DFT results

Crystal & Space group & Case & Theory & Remark & Result & measured \\
\hline
AuZn$_{3}$ & Pm$\bar{3}$m & lattice parameters set to AuCu$_{3}$ values & AM05 & doubtful & density of states within about 0.2 eV of the Fermi level 0.197 states/eV per atom & - \\
GaInY2As4 & P4/mmm & - & DFT-LDA & - & density of states within about 0.2 eV of the Fermi level 0.458 states/eV per atom & - \\
SnReS$_{2}$Se$_{2}$ & P3m1 & +1.5% isotropic strain within the (0001) plane & rev-vdW-DF2 & - & density of states within about 0.2 eV of the Fermi level 0.461 states/eV per atom; energy relative to the unstrained cell 4.855 meV/atom; mean in-plane stress, positive in tension 2.537 GPa & - \\
Gd$_{3}$AlB & Pm$\bar{3}$m & lattice parameters set to Gd$_{3}$AlC values & revPBE & - & density of states within about 0.2 eV of the Fermi level 0.906 states/eV per atom; spin polarisation near the Fermi level -63.76 %; largest spin moment on one atom 7.243 μB & - \\
NbS$_{2}$ & - & 2D sheet, lattice parameters set to NbSe$_{2}$ values & DFT (PBE) & - & density of states within about 0.2 eV of the Fermi level 1.013 states/eV per atom & - \\
MoNb & P4/mmm & - & r²SCAN+rVV10 & doubtful & density of states within about 0.2 eV of the Fermi level 0.615 states/eV per atom; mean Fermi velocity 7.605 10⁵ m/s & - \\
Ti$_{2}$CN & R$\bar{3}$m & at 7.5 gigapascals & optB86b-vdW & - & density of states within about 0.2 eV of the Fermi level 0.318 states/eV per atom; mean Fermi velocity 6.177 10⁵ m/s & - \\
Li3Hf2Ir3B & R3m & - & DFT (PBEsol) & - & density of states within about 0.2 eV of the Fermi level 0.637 states/eV per atom & - \\
CoPt3AgCd3 & P4mm & - & DFT (PBE) & - & density of states within about 0.2 eV of the Fermi level 0.686 states/eV per atom; spin polarisation near the Fermi level -50.17 %; largest spin moment on one atom 1.659 μB & - \\
Re$_{5}$As$_{4}$ & I4/m & - & DFT-LDA & - & density of states within about 0.2 eV of the Fermi level 0.675 states/eV per atom & - \\
ZrTi2N3 & I4/mmm & - & DFT (PBE) & - & density of states within about 0.2 eV of the Fermi level 0.376 states/eV per atom & - \\
hcp Co & P63/mmc & -1.2% biaxial strain in the (0001) plane & DFT (PBEsol) & - & density of states within about 0.2 eV of the Fermi level 0.864 states/eV per atom; spin polarisation near the Fermi level -62.40 %; largest spin moment on one atom 1.558 μB; energy relative to the unstrained cell 5.168 meV/atom; mean in-plane stress, positive in tension -6.532 GPa & unstrained Co (P63/mmc): ordered moment 1.72 μB (for Co, 0 K, neutron diffraction) \\
bcc Fe & Im-3m & - & r2SCAN meta-GGA & - & density of states within about 0.2 eV of the Fermi level 0.737 states/eV per atom; mean Fermi velocity 4.500 10⁵ m/s; spin polarisation near the Fermi level -66.69 %; shear modulus (Hill average) 69.45 GPa; Young's modulus (Hill average) 184.9 GPa; elastic constant C11 232.6 GPa & shear modulus 80 GPa (average value for common material), Young's modulus 210 GPa (welded), C11 233 GPa (single crystal, 293 K) \\
α-Sn & - & - & DFT (PBEsol) & - & density of states within about 0.2 eV of the Fermi level 0.067 states/eV per atom; shear modulus (Hill average) 22.10 GPa; Young's modulus (Hill average) 56.25 GPa; elastic constant C11 61.85 GPa; elastic constant C12 30.87 GPa; elastic constant C44 28.05 GPa & C11 69 GPa (semiconducting form), C12 29.3 GPa (gray tin, 300 K), C44 36.2 GPa (semiconducting form); Sn (I41/amd): shear modulus 21 GPa; Sn (tetragonal (white tin), I41/amd): Young's modulus 53 GPa \\
Mn$_{2}$ZnAl & P4/mmm & +0.75% shear, axes [110] and [001] & DFT (PBEsol) & - & density of states within about 0.2 eV of the Fermi level 0.691 states/eV per atom; mean Fermi velocity 3.750 10⁵ m/s; spin polarisation near the Fermi level -46.38 %; largest spin moment on one atom 2.448 μB; energy relative to the unstrained cell 0.274 meV/atom; shear stress 0.958 GPa & - \\
Nb$_{2}$MoGeSi$_{5}$ & Cm & - & DFT (PBEsol) & - & density of states within about 0.2 eV of the Fermi level 0.268 states/eV per atom & - \\
YPb2PS6 & Fm-3m & - & DFT (PBEsol) & - & density of states within about 0.2 eV of the Fermi level 0.356 states/eV per atom & - \\
ordered Hf$_{0.5}$Ti$_{0.5}$N & P4/mmm & - & DFT (PBE) & - & density of states within about 0.2 eV of the Fermi level 0.421 states/eV per atom; mean Fermi velocity 7.173 10⁵ m/s & - \\
CoPdNi$_{2}$Ge$_{4}$ & Pm & +0.75% strain applied along the [100] axis & optB86b-vdW & - & density of states within about 0.2 eV of the Fermi level 0.309 states/eV per atom & - \\
ordered CrS$_{0.5}$Se$_{0.5}$ & P4mm & - & DFT-LDA & - & density of states within about 0.2 eV of the Fermi level 0.846 states/eV per atom; mean Fermi velocity 2.329 10⁵ m/s; spin polarisation near the Fermi level 37.52 %; largest spin moment on one atom 0.294 μB & - \\
PbSi$_{3}$C & C2/m & at 8 gigapascals & r²SCAN+rVV10 & - & density of states within about 0.2 eV of the Fermi level 0.194 states/eV per atom & - \\
PdAl$_{4}$ & Ccce & - & LDA (VWN) & doubtful & density of states within about 0.2 eV of the Fermi level 0.370 states/eV per atom & - \\
CaCu5-type LaCo$_{5}$ & - & -2% isotropic strain within the (0001) plane & DFT-LDA & - & density of states within about 0.2 eV of the Fermi level 1.691 states/eV per atom; spin polarisation near the Fermi level -75.28 %; largest spin moment on one atom 1.420 μB & unstrained LaCo5 (P6/mmm): ordered moment 1.6 μB (for Co, 293 K, time-of-flight neutron powder diffraction) \\
fluorite PrO$_{2}$ & Fm$\bar{3}$m & at 8 gigapascals & PBEsol+U & - & density of states within about 0.2 eV of the Fermi level 1.132 states/eV per atom; mean Fermi velocity 1.323 10⁵ m/s; spin polarisation near the Fermi level 100 %; largest spin moment on one atom 1.445 μB & PrO2 (Fm-3m) at ambient pressure: ordered moment 0.6 μB (for Pr, low temperature, approximate value) \\
TiCoSi & P$\bar{6}$2m & -3% strain applied along the [1$\bar{1}$00] axis & DFT (PBE) & - & density of states within about 0.2 eV of the Fermi level 0.692 states/eV per atom; energy relative to the unstrained cell 9.237 meV/atom; uniaxial stress, positive in tension -7.638 GPa & - \\
La$_{3}$Si$_{2}$ & P4/mbm & -2.4% biaxial strain in (001), no Poisson relaxation & DFT (PBEsol) & - & density of states within about 0.2 eV of the Fermi level 1.105 states/eV per atom & - \\
Fe$_{2}$CoNiB$_{2}$ & Fmm2 & +2.25% isotropic strain within the (001) plane & DFT-LDA & - & density of states within about 0.2 eV of the Fermi level 1.097 states/eV per atom; spin polarisation near the Fermi level -34.65 %; largest spin moment on one atom 1.456 μB; mean in-plane stress, positive in tension 8.496 GPa & - \\
TaNbS$_{2}$Se$_{2}$ & P$\bar{6}$m2 & - & DFT (PBEsol) & - & density of states within about 0.2 eV of the Fermi level 0.847 states/eV per atom & - \\
AuSn2 & Fm-3m & on the lattice of AuAl2 & DFT (PBEsol) & - & density of states within about 0.2 eV of the Fermi level 0.479 states/eV per atom; mean Fermi velocity 9.215 10⁵ m/s & - \\
FeNiTe$_{2}$ & P$\bar{3}$m1 & - & DFT (PBEsol) & - & density of states within about 0.2 eV of the Fermi level 0.957 states/eV per atom; mean Fermi velocity 3.010 10⁵ m/s & - \\
PtPd$_{2}$Ni$_{3}$Si$_{3}$ & Pm & +2% isotropic strain within the (001) plane & r²SCAN+rVV10 & - & density of states within about 0.2 eV of the Fermi level 0.238 states/eV per atom & - \\
hcp Cd & P63/mmc & - & DFT-LDA & - & density of states within about 0.2 eV of the Fermi level 0.198 states/eV per atom; mean Fermi velocity 14.39 10⁵ m/s & - \\